Calculated properties

1. SrCo2Ga5 (Immm), (100) surface, 7.9 Å film: DFT-HSE06 density of states within about 0.2 eV of the Fermi energy 0.521 states/eV per atom
2. Ir5ZnAl4 (P4/mmm), (101) surface, 11.7 Å film: DFT-HSE06 density of states within about 0.2 eV of the Fermi energy 0.204 states/eV per atom
3. Fe1 Ni3 (P4/nmm, No. 129): SOGGA density of states within about 0.2 eV of the Fermi energy 1.296 states/eV per atom, DOS spin polarization near E_F -68.35 %, largest local magnetic moment (spin contribution) 2.526 μB [lab value: Fe1 Ni3 (Pm-3m): ordered moment 2.97 μB (for Fe, neutron diffraction)]
4. As2 Hf1 Ni1(001) slab (Pnma, No. 62), thickness t = 6.5 Å: DFT-r2SCAN density of states within about 0.2 eV of the Fermi energy 0.562 states/eV per atom
5. Hf2VPt (P4/mmm), (110) surface, 6.9 Å film: vdW-DF2 density of states within about 0.2 eV of the Fermi energy 1.292 states/eV per atom, DOS spin polarization near E_F -16.29 %, largest local magnetic moment (spin contribution) 1.756 μB
6. RuCo2Ni2 (C2/m), (100) surface, 3.6 Å film: HISS density of states within about 0.2 eV of the Fermi energy 0.315 states/eV per atom, DOS spin polarization near E_F -21.47 %, largest local magnetic moment (spin contribution) 2.121 μB
7. LaPdZnGe2 (I-4m2): r²SCAN+SOC density of states within about 0.2 eV of the Fermi energy 0.242 states/eV per atom
8. Au2 Ti1(101) slab (I4/mmm, No. 139), thickness t = 6.3 Å: HISS density of states within about 0.2 eV of the Fermi energy 0.433 states/eV per atom, DOS spin polarization near E_F 17.46 %, largest local magnetic moment (spin contribution) 1.033 μB
9. Zr3FeCu (C2/m), (100) surface, 11.8 Å film: DFT-HSE06 density of states within about 0.2 eV of the Fermi energy 0.575 states/eV per atom
10. ordered Hf0.5Ti0.5Te2 (P2/m, No. 10), nanosheet, 2 ML: DFT-r2SCAN density of states within about 0.2 eV of the Fermi energy 0.271 states/eV per atom
11. Ru1 V2, thin film exposing the (0001) face, thickness ≈ 13 Å, indexed as {111} in the underlying cubic cell: DFT (LDA) density of states within about 0.2 eV of the Fermi energy 0.955 states/eV per atom
12. Ga1 La2 Ni2 (Cmmm, No. 65): rMS-RPBEl density of states within about 0.2 eV of the Fermi energy 0.699 states/eV per atom
13. Au4 Ca5 Pd1, thin film exposing the (110) face, ≈8-Å-thick layer: DFT-PBEsol density of states within about 0.2 eV of the Fermi energy 0.563 states/eV per atom
14. Ga2 Gd1(11-20) slab (P6/mmm, No. 191), thickness t = 4.2 Å: HSE12s density of states within about 0.2 eV of the Fermi energy 0.750 states/eV per atom, DOS spin polarization near E_F 6.21 %, largest local magnetic moment (spin contribution) 7.277 μB
15. Cr1 Ru1 Ta6(100) slab (I4/mmm, No. 139), thickness t = 4.5 Å: DFT-HSE06 density of states within about 0.2 eV of the Fermi energy 0.880 states/eV per atom
16. Sn3Ge4C (P3m1), (11-20) surface, 6.1 Å film: DFT-r2SCAN (remark: doubtful) density of states within about 0.2 eV of the Fermi energy 0.223 states/eV per atom
17. Rh2 Ru1 (I4/mmm, No. 139): DFT-PBEsol density of states within about 0.2 eV of the Fermi energy 0.947 states/eV per atom, Fermi-surface average of v_F 5.617 10⁵ m/s
18. Co7 Ti2(001) slab (Fmmm, No. 69), thickness t = 11.6 Å: DFT-PBEsol density of states within about 0.2 eV of the Fermi energy 1.283 states/eV per atom, DOS spin polarization near E_F -45.70 %, largest local magnetic moment (spin contribution) 1.568 μB
19. MnCo4Ge6 (I-42m), (001) surface, 4.3 Å film: DFT-r2SCAN density of states within about 0.2 eV of the Fermi energy 0.465 states/eV per atom, DOS spin polarization near E_F -26.88 %, largest local magnetic moment (spin contribution) 4.226 μB
20. BaLaNi2As2 (P-3m1), (11-20) surface, 6.2 Å film: DFT-r2SCAN density of states within about 0.2 eV of the Fermi energy 1.142 states/eV per atom
21. Ag1 In3 La3 Rh2(10-10) slab (P-62m, No. 189), thickness t = 19.6 Å: SG4 density of states within about 0.2 eV of the Fermi energy 0.683 states/eV per atom
22. Ir5CuAl4 (P4/mmm), (110) surface, 8.4 Å film: DFT-PBEsol density of states within about 0.2 eV of the Fermi energy 0.661 states/eV per atom
23. Mo1 Nb7(100) slab (I4/mmm, No. 139), thickness t = 11.5 Å: DFT-r2SCAN density of states within about 0.2 eV of the Fermi energy 1.097 states/eV per atom
24. Ba2TiSe4 (I4/mmm): DFT-PBEsol density of states within about 0.2 eV of the Fermi energy 0.108 states/eV per atom, modulus of rigidity (Hill average) 24.88 GPa, Hill-averaged Young's modulus 64.69 GPa, elastic stiffness constant C11 100.5 GPa, elastic stiffness constant C12 33.83 GPa, elastic stiffness constant C13 29.44 GPa
25. Ni6 S2 Si1(100) slab (I4mm, No. 107), thickness t = 3.5 Å: DFT-r2SCAN density of states within about 0.2 eV of the Fermi energy 1.042 states/eV per atom
26. C2 Hf2 N1 Zr1(11-20) slab (P3m1, No. 156), thickness t = 8.1 Å: DFT-HSE06 density of states within about 0.2 eV of the Fermi energy 0.159 states/eV per atom
27. S1 V2 (P4/nmm, No. 129), nanosheet, 3 ML: vdW-DF2 density of states within about 0.2 eV of the Fermi energy 0.734 states/eV per atom
28. Ni1 Rh1 Sb2 Ti2 (R3m, No. 160): DFT-HSE06 density of states within about 0.2 eV of the Fermi energy 0.484 states/eV per atom
29. TiCrMnAl (F-43m), (110) surface, 4.2 Å film: optB86b-vdW+SOC (remark: doubtful) density of states within about 0.2 eV of the Fermi energy 1.141 states/eV per atom, largest local magnetic moment (spin contribution) 2.828 μB, maximum absolute site-resolved orbital moment m_orb 0.017 μB
30. C1 Ge4(11-20) slab (R-3m, No. 166), thickness t = 7.4 Å: DFT-PBEsol density of states within about 0.2 eV of the Fermi energy 0.348 states/eV per atom
31. Mg3 Ni4 Sc1(110) slab (P4/mmm, No. 123), thickness t = 4.4 Å: DFT-HSE06 density of states within about 0.2 eV of the Fermi energy 0.560 states/eV per atom
32. Y3Zn2Ga (P-3m1), (10-10) surface, 8.6 Å film: DFT-r2SCAN density of states within about 0.2 eV of the Fermi energy 0.912 states/eV per atom